Calculated properties

OFR2 predicts that Lu1 O4 Y1 (space group Cm) has a volume of 12.3 Å³/atom. MACE-MPA-0 (machine-learned potential) predicts that Ag1 Al2 Cu1 S2 Se2 (space group P1) has a shear modulus (Hill average) of 21.59 GPa, a Young's modulus (Hill average) of 57.91 GPa, a Poisson's ratio (Hill average) of 0.341, a longitudinal speed of sound in a polycrystal of 4.606 km/s, a transverse speed of sound in a polycrystal of 2.261 km/s and an elastic Debye temperature of 269.8 K. PBEsol gives Ce1 Sc1 Si1 (space group I4/mmm) ((001) in-plane biaxial strain of -1%) a lowest optical phonon at the zone centre (negative if imaginary) of 64.90 cm⁻¹. DD-PBE0 gives Cl6 In1 Sc1 Tl2 (space group R3) a computed smallest direct gap of 4.521 eV. PBEsol gives Ba2 Ca4 Ge1 Si3 Sr2 (space group I4mm) an elastic constant C44 of 12.96 GPa, a Poisson's ratio (Hill average) of 0.272, a longitudinal speed of sound in a polycrystal of 4.098 km/s, a transverse speed of sound in a polycrystal of 2.292 km/s and an elastic Debye temperature of 240.7 K. r2SCAN+rVV10 gives Al1 Hf2 Na1 O6 (space group R3) a volume of 11.4 Å³/atom. PBEsol gives Ni1 O1 Zr3 (space group Cmcm) ((010) in-plane biaxial strain of -0.75%) a volume of 15.5 Å³/atom. HSE06 predicts that Cd1 Cu2 In2 Se5 (space group Cm) has a computed smallest direct gap of 0.626 eV. r2SCAN+D3(BJ) predicts that At2 La2 S1 Se1 (space group Cm) has a density of 5.933 g/cm³, a mean distance to the nearest neighbour of 3.085 Å, a mean distance from S to its 4 nearest neighbours of 2.905 Å and a mean distance from Se to its 4 nearest neighbours of 2.905 Å. r2SCAN gives Cd1 Hg1 S2 (space group P3m1) (3:3 superlattice) a density of 6.085 g/cm³, a mean distance to the nearest neighbour of 2.554 Å, a lattice constant a of 4.180 Å, a lattice constant c of 20.40 Å, a mean distance from Cd to its 4 nearest neighbours of 2.549 Å and a mean distance from Hg to its 4 nearest neighbours of 2.564 Å. PBEsol predicts that Hg1 Se4 Zn3 (space group Cm) has a volume of 23.9 Å³/atom. r2SCAN predicts that Ir2 Ni1 W1 (space group P4/mmm) has a formation energy of -0.13 eV/atom. r2SCAN gives As3 Ga1 Hf2 (space group P-4m2) (remark: doubtful) a resistivity times mean free path, ρλ (along c) of 55.91 10⁻¹⁶ Ω m². PBEsol gives Al4 As2 N1 P1 (space group I-4) (remark: doubtful) a hole mass (harmonic mean over directions) of 1.018 m_e. optB88-vdW gives Co2 Sn1 Zn1 (space group Fm-3m) ((110) biaxial strain, ε_∥ = +2.4%, ε_⊥ = 0) a density of states within about 0.2 eV of the Fermi level of 0.680 states/eV per atom, a mean Fermi velocity of 3.201 10⁵ m/s, a spin polarisation near the Fermi level of 36.18 % and a largest spin moment on one atom of 0.300 μB. HSE06 predicts that AlB2-type CaSi2 (P = 5 GPa) (remark: without LO-TO splitting) has a highest zone-center phonon of 478 cm-1. As measured, CaSi2 (layered Zintl phase, R-3m) at ambient pressure has a highest zone-centre phonon of 415 cm⁻¹ (powder, Raman spectroscopy). r2SCAN+D3(BJ) gives Br1 Cl1 Lu1 S2 Sc1 (space group Pmm2) a mean distance from Cl to its 2 nearest neighbours of 2.518 Å. PBEsol predicts that Nb3Au (space group Cmmm) has an electron-phonon coupling constant λ of 0.456 and an electrons' mean free path at 300 K of 6.787 nm. GW (G₀W₀@HSE06) gives B1 P1 (space group P-6m2) ([1-100] axis strained uniaxially by -3%) a computed band gap of 1.20 eV. In experiments on unstrained B1 P1 (adamantine, F-43m), the band gap is 2.0 eV (300 K). PBEsol predicts that VFe2ZnN (space group P4/mmm) (remark: not the ground state) has a volume of 10.5 Å³/atom. HSE06 predicts that Au1 N1 Sr2 (space group R-3m) has a computed smallest direct gap of 1.361 eV. TPSS gives VP (space group I41md) a computed band gap of 0.00 eV. rVV10 predicts that H2 Se2 Sr1 (space group C2/m) has a computed band gap of 2.60 eV. BEEF-vdW gives As1 Ca1 Cs1 (space group P4/nmm) an electron effective mass of 0.22 m_e.